Calculated properties

Calculations on Mn3 O5 Si1 in C2/m, monoclinic with PBE+U yield an atomic volume of 12.0 A^3/atom.
Calculations on TiSi2O6 in C222 with r2SCAN yield a theoretical density of 2.371 g/cm³, an average nearest-neighbor distance of 1.635 Å, a cell parameter a of 5.132 Å, a b of 9.406 Å, a c-axis length of 5.805 Å and a Ti-site bond length averaged over the 4 nearest neighbours of 1.802 Å.
With HSE06@PBE, we obtain for Mg1 O3 Zn2 in P3m1, trigonal a theoretical energy band gap of 3.00 eV. Measurements on Mg1 O3 Zn2 (alloy, P63mc) find a band gap of 3.99 eV (film, optical transmission).
With rev-vdW-DF2, we obtain for PbSi3C3Sn in P3m1 a cell parameter a of 3.177 Å, a c-axis length of 28.52 Å, a theoretical density of 5.945 g/cm³, an average nearest-neighbor distance of 2.067 Å, a shortest C–neighbor distance in the first coordination shell of 1.907 Å and a largest C–ligand distance in the first coordination shell of 2.196 Å.
With PBE, we obtain for AuGaTe2 in P4/nmm (+3% biaxial strain in the (001) plane) a theoretical energy band gap of 0.00 eV.
Calculations on Ga3 N1 P2 in Cc, monoclinic (+2% strain applied along the [100] axis) with PBEsol yield an atomic volume of 16.9 A^3/atom.
With PBEsol, we obtain for Ge1 Mg2 O2 Se2 in Cm, monoclinic a theoretical density of 3.696 g/cm³, an average nearest-neighbor distance of 2.001 Å, a cell parameter a of 10.84 Å, a b of 9.209 Å, a c-axis length of 5.604 Å and a cell angle beta (conventional cell) of 91.79 °.
Calculations on C3 Mo1 Na1 in Pm3̄m, cubic (in the NaMoO₃ lattice) with r2SCAN+rVV10 (remark: doubtful) yield an electronic DOS in a window of about ±0.2 eV centered on the Fermi energy of 0.593 states/eV per atom.